Computed values

With GGA-PBEsol, we obtain for Ti₄NbMo₃N₄ (I4mm) a bulk modulus B_0 of 250 GPa. Calculations on RbSnAs (R3m) with GGA-PBEsol yield a bulk modulus B_0 of 28 GPa. Calculations on Ca₄AsSe₂Cl (I4/mmm) with GGA-PBEsol yield a bulk modulus B_0 of 46 GPa. With MACE-MPA-0 (machine-learned potential), we obtain for W₂Cr₃Fe (Amm2) a bulk modulus B_0 of 246 GPa. With PET-OMat-S (machine-learned potential), we obtain for W2IrCo (P4/mmm) a bulk modulus B_0 of 297 GPa. Calculations on LiSc2AuO2Te2 (P-4m2) with GGA-PBEsol yield a bulk modulus B_0 of 81 GPa. With PET-OMat-S (machine-learned potential), we obtain for Ti₂CuAl₃ (P3m1) a bulk modulus B_0 of 96 GPa. With GGA-PBEsol, we obtain for Zr₄AgAl₃ (Pmmm) a bulk modulus B_0 of 112 GPa. With GGA-PBEsol, we obtain for BaAgZn₂Ga (Imm2) a bulk modulus B_0 of 55 GPa. Experiment gives CaSnO3 (Pnma) a bulk modulus of 163 GPa (high-pressure diffraction). Calculations on CaSnO3 (Cmcm) with GGA-PBEsol yield a bulk modulus B_0 of 141 GPa. Calculations on YIn₂AlN₄ (Cmmm) with SevenNet-0 (machine-learned potential) yield a bulk modulus B_0 of 189 GPa. With GGA-PBEsol, we obtain for Sc₂Cu₃In₂ (R3̄m) a bulk modulus B_0 of 85 GPa.